Computed values

When SeTeTi in P-3m1, #164 is calculated with HSE06+D3(BJ), the calculated band gap Eg is 0.00 eV. We ran HSE06 on Pt4Ru in I4/m, #87 and found that its calculated band gap Eg is 0.00 eV. When Br4Li2Pb in C2/m, #12 is calculated with HSE06, the calculated band gap Eg is 3.90 eV. We ran PBEsol on GeLi2PbS3Se in Cm, #8 and found that its calculated band gap Eg is 1.83 eV. When KNaH4N2 in Pm is calculated with HSE06, the calculated band gap Eg is 3.20 eV. When BeSe2 in C2/m, #12 is calculated with HSE03, the calculated band gap Eg is 0.00 eV. We ran HSE06 on half-Heusler AsLiZn in F-43m, #216 (-1% uniaxial strain along [110]) and found that its calculated band gap Eg is 1.61 eV. As measured, unstrained AsLiZn (F-43m) has a band gap of 1.5 eV (direct). We ran sX-LDA on AlAsGa2P2 in Cm, #8 and found that its calculated band gap Eg is 1.73 eV. When CoPt2 in Immm, #71 is calculated with PBEsol, the calculated band gap Eg is 0.00 eV. When Y4Ru3In in P4/mmm (on the lattice of Sc4Ru3In) is calculated with PBEsol, the calculated band gap Eg is 0.00 eV. We ran r2SCAN on VCrIr3Mn3 in P-6m2 (-1% uniaxial strain along [11-20]) and found that its calculated band gap Eg is 0.00 eV. When AuNPdSr2 in P4/mmm, #123 (on the lattice of Sr2PdCuN) is calculated with HSE12, the calculated band gap Eg is 0.00 eV. When InGa2PBi2 in P3m1 is calculated with PBEsol+D3(BJ), the calculated band gap Eg is 0.00 eV. When CdPbSe2 in P-4m2, #115 is calculated with HSE06, the calculated band gap Eg is 1.37 eV. When Ag2GeTe2Se in Cmc21 (on the lattice of Ag2GeTe2S) is calculated with r2SCAN, the calculated band gap Eg is 0.34 eV. When Ag2In2MgSr in C2/m, #12 is calculated with r2SCAN+D4, the calculated band gap Eg is 0.00 eV. When BeCdZn2Se4 in R3m (on the lattice of BeCdZn2S4) is calculated with DSH+SOC, the calculated band gap Eg is 2.83 eV. We ran HSE06 on Hf3NbRh2 in P4/mmm, #123 and found that its calculated band gap Eg is 0.00 eV. When ClHN2Sr4 in R-3m, #166 is calculated with PBE0, the calculated band gap Eg is 3.64 eV. When HgMoO4 in C2/c, #15 is calculated with r2SCAN, the calculated band gap Eg is 2.57 eV. We ran r2SCAN on B2BaHfO6 in R-3, #148 (+1% uniaxial strain along [11-20]) and found that its calculated band gap Eg is 5.33 eV. When InO7SbY2 in Ama2, #40 (on the lattice of Y2InBiO7) is calculated with HSE06, the calculated band gap Eg is 4.12 eV. As measured, unstrained InO7SbY2 (pyrochlore, Fd-3m) has an optical gap of 2.62 eV. We ran LDA on Ag3Au3O4 in R-3m and found that its calculated band gap Eg is 0.00 eV. We ran DD-RSH-CAM on LiPbRhTi in F-43m, #216 (+1% uniaxial strain along [001], other dimensions held) and found that its calculated band gap Eg is 1.20 eV. When AgBO4Zn2 in I-42m, #121 is calculated with HSE12, the calculated band gap Eg is 2.64 eV. We ran r2SCAN0 on wurtzite InP in P63mc, #186 and found that its calculated band gap Eg is 2.46 eV. As measured, InP (P63mc) has a band gap of 1.42 eV (nanostructure, 300 K, photoluminescence). When CdSe3Te3Zn5 in P3m1, #156 is calculated with HISS+SOC, the calculated band gap Eg is 0.99 eV. When Al2NiRh in Cmmm, #65 is calculated with HSE03 (remark: doubtful: it relaxed to a cell whose proportions differ from the given one's by over 8%), the calculated band gap Eg is 0.00 eV. We ran HSE06 on TaIr5 in Cmmm and found that its calculated band gap Eg is 0.00 eV. We ran HSE12 on Nb2O6TaW in R3, #146 and found that its calculated band gap Eg is 0.00 eV. We ran HSE12s on Ge3O8Si in P2/m, #10 and found that its calculated band gap Eg is 4.88 eV. We ran r2SCAN on Al3TaTi2 in Pmmm, #47 and found that its calculated band gap Eg is 0.00 eV.